Within r2SCAN, CoGa4 intermetallic in I4/mmm is found to have a maximum magnetic moment on an individual atom of 0.67 μB, a magnetisation μ0M of 0.00 T, a magnitude of the spin polarization at the Fermi level of 0.00 % and a FM stabilisation energy against the most favourable competing order of -8.7 meV per magnetic atom. CaLa2IrO6 in P-1 was studied in r2SCAN, where its maximum magnetic moment on an individual atom equals 0.48 μB, its magnetisation μ0M equals 0.00 T and its FM stabilisation energy against the most favourable competing order equals -2 meV per magnetic atom. FePdSb2 in P-3m1 was studied in r2SCAN+rVV10, where its maximum magnetic moment on an individual atom equals 2.70 μB, its magnetisation μ0M equals 0.00 T, its magnitude of the spin polarization at the Fermi level equals 0.00 % and its FM stabilisation energy against the most favourable competing order equals -42 meV per magnetic atom. Ti5Cu8Ga3 intermetallic in Pm-3m was studied in PBEsol, where its maximum magnetic moment on an individual atom equals 0.69 μB, its magnetisation μ0M equals 0.10 T, its magnitude of the spin polarization at the Fermi level equals 0.00 % and its FM stabilisation energy against the most favourable competing order equals 6 meV per magnetic atom. Within r2SCAN, Ti5FeSb6 (titanium iron antimonide) in P-3m1 is found to have a maximum magnetic moment on an individual atom of 2.78 μB, a magnetisation μ0M of 0.00 T and a magnitude of the spin polarization at the Fermi level of 0.00 %. ZnNi2GeO5 in C2/c was studied in r2SCAN+U, where its maximum magnetic moment on an individual atom equals 1.67 μB, its magnetisation μ0M equals 0.00 T and its FM stabilisation energy against the most favourable competing order equals -35 meV per magnetic atom. Fe2PdS4 (iron palladium sulfide) in Cmmm was studied in r2SCAN+rVV10, where its maximum magnetic moment on an individual atom equals 3.52 μB, its magnetisation μ0M equals 0.09 T and its magnitude of the spin polarization at the Fermi level equals 5 %. Within r2SCAN+rVV10, MgFe3Cu2Al4 intermetallic in P4/mmm is found to have a maximum magnetic moment on an individual atom of 2.07 μB, a magnetisation μ0M of 0.00 T, a magnitude of the spin polarization at the Fermi level of 0.00 % and a FM stabilisation energy against the most favourable competing order of -37 meV per magnetic atom. W2FeB2 in Immm was studied in r2SCAN (remark: the magnetic order is undecided), where its maximum magnetic moment on an individual atom equals 1.61 μB, its magnetisation μ0M equals 0.00 T, its magnitude of the spin polarization at the Fermi level equals 0.00 % and its FM stabilisation energy against the most favourable competing order equals -2 meV per magnetic atom. Within r2SCAN+rVV10, CuNbCO5 in P21/c is found to have a maximum magnetic moment on an individual atom of 0.67 μB, a magnetisation μ0M of 0.00 T and a FM stabilisation energy against the most favourable competing order of -29.8 meV per magnetic atom. Within r2SCAN, Ti4RuGe (titanium ruthenium germanide) in P21/m is found to have a maximum magnetic moment on an individual atom of 0.74 μB, a magnetisation μ0M of 0.00 T, a magnitude of the spin polarization at the Fermi level of 0.00 % and a FM stabilisation energy against the most favourable competing order of -12 meV per magnetic atom. Within r2SCAN+rVV10, Zn2InCrS5 (zinc indium chromium sulfide) in Cm is found to have a maximum magnetic moment on an individual atom of 2.83 μB, a magnetisation μ0M of 0.00 T and a FM stabilisation energy against the most favourable competing order of -8 meV per magnetic atom. Within r2SCAN+U, Ni3MoO6 (nickel molybdenum oxide) in R-3 is found to have a maximum magnetic moment on an individual atom of 1.67 μB, a magnetisation μ0M of 0.00 T and a FM stabilisation energy against the most favourable competing order of -6 meV per magnetic atom. Within r2SCAN+U, CoGa2O5 (cobalt gallium oxide) in P-1 is found to have a maximum magnetic moment on an individual atom of 1.08 μB, a magnetisation μ0M of 0.00 T and a FM stabilisation energy against the most favourable competing order of -13 meV per magnetic atom. Within r2SCAN, ScCo2Sn intermetallic in I4/mmm is found to have a maximum magnetic moment on an individual atom of 1.31 μB, a magnetisation μ0M of 0.12 T, a magnitude of the spin polarization at the Fermi level of 25 % and a FM stabilisation energy against the most favourable competing order of -38 meV per magnetic atom. Experimentally, ScCo2Sn (Fm-3m) has a saturation moment per atom of 0.255 μB (at 4.2 or 5 K). Experimentally, ScCo2Sn (Fm-3m) has an ordered moment of 0.55 μB (for Co, magnetization at 5 K). Within r2SCAN, Nb4Mn2Be5Si (niobium manganese beryllium silicide) in Amm2 is found to have a maximum magnetic moment on an individual atom of 3.06 μB, a magnetisation μ0M of 0.00 T, a magnitude of the spin polarization at the Fermi level of 0.00 % and a FM stabilisation energy against the most favourable competing order of -79 meV per magnetic atom.